Calculated properties

SbAs₃O₂S₃ in P2₁/m / r²SCAN+D4 / ρ_calc: 3.79 g/cm^3
Li3VO4 in Pmn21, start: r²SCAN / GW (G₀W₀@r²SCAN) / calculated band-gap energy: 6.99 eV; vs measured: optical gap 3.87 eV (single crystal, UV-visible transmission edge)
RbTlSe₂ in I4/mcm, start: r²SCAN / GW (G₀W₀@r²SCAN) / calculated band-gap energy: 2.29 eV
LiLaS₂ in P2₁2₁2₁ / r²SCAN / ρ_calc: 3.57 g/cm^3 / cohesive energy of the solid: 4.93 eV/atom
Li₂GeVO₅ in P4/nmm / PBEsol / largest atomic magnetic moment: 0.66 μ_B / magnetisation μ_0M: 0.00 T / energy gain of the FM state over the most stable alternative spin configuration: -1 meV per magnetic atom
antiperovskite Ca₃PbN / r²SCAN / ρ_calc: 4.81 g/cm^3 / cohesive energy of the solid: 3.70 eV/atom / Fermi-level density of states: 0.55 per eV per atom
AgF₄ in I4₁md / PBE / largest atomic magnetic moment: 0.21 μ_B / magnetisation μ_0M: 0.00 T / absolute DOS spin polarization at E_F: 0.0 % / energy gain of the FM state over the most stable alternative spin configuration: -14 meV per magnetic atom
RbLuW2O8 in C2/c / HSE06 / net magnetization: 0.00 μ_B/atom
MnPt₂Be in P4/mmm / r²SCAN / largest atomic magnetic moment: 4.01 μ_B / magnetisation μ_0M: 0.00 T / absolute DOS spin polarization at E_F: 0.0 % / energy gain of the FM state over the most stable alternative spin configuration: -219 meV per magnetic atom
PbLuO₂Cl in P2₁/m / HSE06 / net magnetization: 0.00 μ_B/atom
Mg2ScRuO6 in Pc / r²SCAN / volume: 10.7 Å^3/atom
SrMnSbF in P4/nmm / r²SCAN / calculated band-gap energy: 0.89 eV